First-principles data

## orthorhombic GdNiGe₃ (space group Cmmm)
r²SCAN results
magnetic moment: 0.00 μB per atom

## CoSi2 on Si, type B, 1/3 P in plane 1, doped to 2.5 × 10²⁰ cm⁻³
GGA-PBEsol results
work of separation: 2.63 J/m²

## Sc4C2PI (space group P63/mmc)
r2SCAN+rVV10 results
density: 4.35 g/cm³
energy above competing phases: 30 meV/atom
cohesive energy: 5.72 eV/atom
states at Fermi level: 0.11 per eV per atom

## orthorhombic NiCuZn(110) slab (space group Imm2)
RPBE results
remark: relaxed again to a volume 8% larger than its try's
adsorption energy of H by RPBE: -0.19 eV

## cubic UO₃ (space group Pm3̄m)
r²SCAN results
density: 6.69 g/cm³
energy above competing phases: 15 meV/atom
cohesive energy: 6.72 eV/atom
measured: density 6.67 g/cm³ (δ, X-ray)

## SnO:Na ([Na] = 10^17 cm⁻³, growth temperature 400 °C, anion share 1)
VASP (PBEsol with hybrid band edges) results
remark: in holes, at the solubility limit
log10 of the doping limit per cm³: 18.15

## rhombohedral NbSBr (space group R3m)
r²SCAN results
volume: 22.9 Å³ per atom

## orthorhombic LuSeF (space group Pmmn)
HSE06 results
calculated least direct gap: 3.58 eV

## tetragonal Na₂HgO₂ (space group I4/mmm)
r2SCAN+rVV10 results
volume: 14.9 Å³ per atom
measured: volume 15.49 Å³/atom (diffraction)

## cubic HoRu₃C (space group Pm3̄m)
r²SCAN results
volume: 14.0 Å³ per atom

## trigonal Pt₃Au₂(0001) slab (space group P3̄m1)
r²SCAN results
surface energy: 0.89 J/m²

## tetragonal Ti₂Bi(001) slab (space group I4/mmm)
r2SCAN+rVV10 results
work function: 3.53 eV